First-principles data

* HfZrMoNi in P4mm: vdW-DF2 (remark: doubtful: it includes the strain energy of another functional's geometry) formation energy -0.25 eV per atom
* YLaInSn in F$\bar{4}$3m: BEEF-vdW electronic density of states near the Fermi level (within about 0.2 eV) 0.879 states/eV per atom, mean Fermi velocity ⟨v$_{F}$⟩ 3.892 10⁵ m/s
* TiCuRhGa in F$\bar{4}$3m: HSE06 formation energy -0.64 eV per atom
* In$_{2}$Al$_{4}$P$_{5}$Bi in P3m1: PET-OMAD-S (machine-learned potential) (remark: without LO-TO splitting) highest Γ-point phonon frequency 440 1/cm
* Ti$_{2}$Ga in Immm: rSCAN electronic density of states near the Fermi level (within about 0.2 eV) 0.607 states/eV per atom, mean Fermi velocity ⟨v$_{F}$⟩ 2.924 10⁵ m/s
* CaPd$_{2}$Ag$_{4}$ in I4/mmm: HSE06 electronic density of states near the Fermi level (within about 0.2 eV) 0.252 states/eV per atom, G$_{H}$ 27.08 GPa, modulus of elasticity (Hill average) 73.60 GPa, elastic stiffness constant C$_{11}$ 113.3 GPa, elastic stiffness constant C$_{12}$ 90.89 GPa, elastic stiffness constant C$_{13}$ 55.28 GPa
* Sn$_{3}$GeO$_{8}$ in P$\bar{4}$m2, P = 2.5 GPa: HSE06 calculated minimum direct energy gap 3.646 eV
* GeO$_{2}$ in Pna2$_{1}$, uniaxially strained by +1% along [100]: LDA elastic strain energy 0.045 meV/atom, applied uniaxial stress (σ > 0 for tension) 0.350 GPa
* WCo$_{3}$AlCu in I4/mmm: LDA net spin moment 0.06 μB/atom
* Ca$_{2}$AuNi$_{2}$ in Immm, lattice fixed to that of Ca$_{2}$RhNi$_{2}$: r²SCAN+rVV10 electronic density of states near the Fermi level (within about 0.2 eV) 0.526 states/eV per atom
* Zn2TiSe2S2 in Fmm2: PBEsol calculated minimum direct energy gap 1.316 eV
* MgHg$_{2}$Te$_{3}$ in I$\bar{4}$m2: PBEsol formation energy -0.36 eV per atom
* Ca$_{2}$AlBiO$_{6}$ in I4/m: AK13 (remark: doubtful) hole effective mass m$_{h}$* harmonically averaged over directions 1.927 m_e
* antiperovskite Sc$_{3}$AlC in Pm$\bar{3}$m: r²SCAN a-axis lattice constant 4.502 Å, D$_{calc}$ 3.163 g/cm³, average nearest-neighbor distance 2.438 Å [expt.: a = 4.48 Å (powder)]
* PbSi2CGe2 in Cm: LDA electronic density of states near the Fermi level (within about 0.4 eV) 0.050 states/eV per atom
* TiMoN2 in Amm2: r²SCAN+D3(BJ)+SOC electronic density of states near the Fermi level (within about 0.2 eV) 0.220 states/eV per atom